Simulation summary

## InGaAlP₃ (indium gallium aluminum phosphide) (P3m1, #156)
PET-MAD-S 1.6 (machine-learned potential) results
elastic constant C44: 35.95 GPa
Poisson's ratio (Hill average): 0.267
Vickers hardness (empirical estimate): 6.135 GPa
longitudinal speed of sound in a polycrystal: 5.788 km/s
transverse speed of sound in a polycrystal: 3.264 km/s
elastic Debye temperature: 385.3 K

## PbGe₇ (lead germanide) (P3m1, #156)
PET-OMat-S (machine-learned potential) results
elastic constant C44: 24.59 GPa

## Ti2BSn (P63/mmc)
PET-OMat-S (machine-learned potential) results
elastic constant C44: 81.72 GPa
Poisson's ratio (Hill average): 0.228
longitudinal speed of sound in a polycrystal: 6.136 km/s
transverse speed of sound in a polycrystal: 3.642 km/s
elastic Debye temperature: 475.0 K

## intermetallic ScBi (Fm3̄m, #225)
DFT (LDA) results
elastic constant C44: 21.70 GPa

## YScN2 (I41/amd)
DFT-PBEsol results
elastic constant C44: 133.2 GPa
Poisson's ratio (Hill average): 0.206
longitudinal speed of sound in a polycrystal: 8.394 km/s
transverse speed of sound in a polycrystal: 5.108 km/s
elastic Debye temperature: 718.7 K

## GaBBi2 (P3m1)
PET-MAD-S 1.6 (machine-learned potential) results
elastic constant C44: 27.28 GPa
Poisson's ratio (Hill average): 0.244
longitudinal speed of sound in a polycrystal: 3.376 km/s
transverse speed of sound in a polycrystal: 1.964 km/s
elastic Debye temperature: 218.3 K

## intermetallic TaIr₃ (Pm3̄m, #221), on the lattice of FeIr3
r²SCAN+rVV10 results
elastic constant C44: 361.1 GPa
Poisson's ratio (Hill average): 0.253
longitudinal speed of sound in a polycrystal: 6.197 km/s
transverse speed of sound in a polycrystal: 3.563 km/s
elastic Debye temperature: 492.3 K

## GePb₂C₂Sn (P3m1, #156)
PET-MAD-S 1.6 (machine-learned potential) results
elastic constant C44: 3.72 GPa

## Co₃RuGeSi₃ (R3, #146)
SevenNet-l3i5 (machine-learned potential) results
elastic constant C44: 70.44 GPa

## Hg₆SSe₅ (P3m1, #156), on the lattice of Cd6SSe5
DFT-PBEsol results
remark: doubtful
elastic constant C44: 10.82 GPa
Poisson's ratio (Hill average): 0.406
longitudinal speed of sound in a polycrystal: 3.027 km/s
transverse speed of sound in a polycrystal: 1.201 km/s
elastic Debye temperature: 134.2 K

## TaSi₇C₈ (P3m1, #156)
PET-OMat-S (machine-learned potential) results
elastic constant C44: 62.54 GPa
Poisson's ratio (Hill average): 0.260
longitudinal speed of sound in a polycrystal: 8.943 km/s
transverse speed of sound in a polycrystal: 5.092 km/s
elastic Debye temperature: 758.6 K

## ordered InSe₀.₅S₀.₅ (P6̄m2, #187)
PET-MAD-S 1.6+D3(BJ) (machine-learned potential) results
elastic constant C44: 9.60 GPa
Poisson's ratio (Hill average): 0.278

## CrNbN₂ (chromium niobium nitride) (P6̄m2, #187)
MACE-MPA-0 (machine-learned potential) results
remark: not the ground state
elastic constant C44: 69.94 GPa
Poisson's ratio (Hill average): 0.311
longitudinal speed of sound in a polycrystal: 6.999 km/s
transverse speed of sound in a polycrystal: 3.664 km/s
elastic Debye temperature: 571.0 K

## W₂MoN₃ (tungsten molybdenum nitride) (P6̄m2, #187)
PET-MAD-S 1.6 (machine-learned potential) results
elastic constant C44: 80.48 GPa

## InGaS2 (R3m)
PET-OMat-S+D3(BJ) (machine-learned potential) results
elastic constant C44: 9.71 GPa
Poisson's ratio (Hill average): 0.252

## fcc Ir (Fm-3m)
DFT-PBE results
elastic constant C44: 263.7 GPa
measured: C44 256 GPa (fcc, 298 K)

## YSc3GaN5 (R3m)
PET-OMat-S (machine-learned potential) results
elastic constant C44: 77.22 GPa
Poisson's ratio (Hill average): 0.290
longitudinal speed of sound in a polycrystal: 7.687 km/s
transverse speed of sound in a polycrystal: 4.182 km/s
elastic Debye temperature: 610.0 K

## ordered Mg₀.₈Zn₀.₂O (R3̄m, #166)
SevenNet-l3i5 (machine-learned potential) results
elastic constant C44: 73.06 GPa
Poisson's ratio (Hill average): 0.253
longitudinal speed of sound in a polycrystal: 7.924 km/s
transverse speed of sound in a polycrystal: 4.554 km/s
elastic Debye temperature: 704.8 K

## BaCd₂Sb₂ (barium cadmium antimonide) (P3̄m1, #164)
DFT-PBEsol results
elastic constant C44: 8.70 GPa
Poisson's ratio (Hill average): 0.338
longitudinal speed of sound in a polycrystal: 3.168 km/s
transverse speed of sound in a polycrystal: 1.569 km/s
elastic Debye temperature: 165.8 K

## ScY₂AlO₆ (scandium yttrium aluminum oxide) (P6̄m2, #187)
MACE-MPA-0+D3(BJ) (machine-learned potential) results
elastic constant C44: 97.76 GPa
Poisson's ratio (Hill average): 0.311
longitudinal speed of sound in a polycrystal: 7.407 km/s
transverse speed of sound in a polycrystal: 3.877 km/s
elastic Debye temperature: 552.9 K

## RuBC (P63mc)
PET-OMat-S (machine-learned potential) results
elastic constant C44: 8.38 GPa
Poisson's ratio (Hill average): 0.382

## MgO (P42/mnm), on the lattice of ZnO
PET-OMat-S (machine-learned potential) results
elastic constant C44: 46.27 GPa
Poisson's ratio (Hill average): 0.313
measured: unstrained MgO (Fm-3m): Poisson's ratio 0.185 (isotropic average of measured elastic constants)

## intermetallic CoNi₂Al (R3m, #160)
PET-OMat-S (machine-learned potential) results
elastic constant C44: 73.07 GPa
Poisson's ratio (Hill average): 0.299
longitudinal speed of sound in a polycrystal: 6.012 km/s
transverse speed of sound in a polycrystal: 3.220 km/s
elastic Debye temperature: 473.9 K

## intermetallic Li₂MgMnPd₄ (R3̄m, #166)
PET-OMat-S (machine-learned potential) results
elastic constant C44: 29.89 GPa
Poisson's ratio (Hill average): 0.334
longitudinal speed of sound in a polycrystal: 4.327 km/s
transverse speed of sound in a polycrystal: 2.162 km/s
elastic Debye temperature: 295.7 K